| compound | symmetry | system | method | result | experiment |
|---|---|---|---|---|---|
| B1 lead(II) telluride | - | - | PBEsol | volume 33.4 Å³/atom | volume 33.36 Å³/atom (120 K, diffraction) |
| low cristobalite (silicon dioxide) | - | neutral O-site vacancy, oxygen-rich, 24 atoms/cell | PBE | defect formation energy 5.09 eV | - |
| tetragonal PbTiO3 | P4mm | neutral Ti vacancy, 30-atom cell | HSE06 | calculated widest gap near the Fermi level 1.971 eV; calculated gap between filled and empty levels 0.412 eV | - |
| InGaPSb | P3m1 | neutral P vacancy, 36-atom cell | rSCAN | density of states within about 0.4 eV of the Fermi level 0.181 states/eV per atom | - |